Compound & Space group & Case & Theory & Remark & Mean atomic volume [Å³ per atom] & measured \\
\hline
La$_{4}$PdAg$_{3}$ & No. 25 & (001) biaxial strain, ε = -1.5% & HISS+SOC & - & 28 & - \\
YFeB & No. 129 & - & MS1 & doubtful & 16 & - \\
ThSi2-type YSi$_{2}$ & No. 141 & - & HSE06 & - & 19 & YSi2 (P6/mmm): volume 17.71 Å³/atom (diffraction) \\
Ag2ZnSnS4 & I-42m & - & PBEsol & - & 22 & - \\
Sn$_{4}$Pb$_{2}$STe$_{5}$ & No. 156 & - & HSE06 & - & 31 & - \\
InSn$_{2}$Sb$_{3}$ & No. 63 & - & PET-OMat-S (machine-learned potential) & - & 29 & - \\
CdZn$_{4}$Se$_{4}$Te & No. 160 & - & HSE06 & - & 25 & - \\
In$_{4}$Ga$_{3}$N$_{2}$As$_{5}$ & No. 160 & - & PET-OMat-S (machine-learned potential) & - & 23 & - \\